First-principles data

GAM gives Ca1 F6 Tc1 [R-3, no. 148] an atomic volume of 18.7 A^3/atom.

rev-vdW-DF2 gives B1 P1 [P6<sub>3</sub>/mmc, no. 194] (-0.75% (0001) biaxial strain) an atomic volume of 17.0 A^3/atom. Experimentally, unstrained B1 P1 (F-43m) has a volume of 11.77 Å³/atom (diffraction).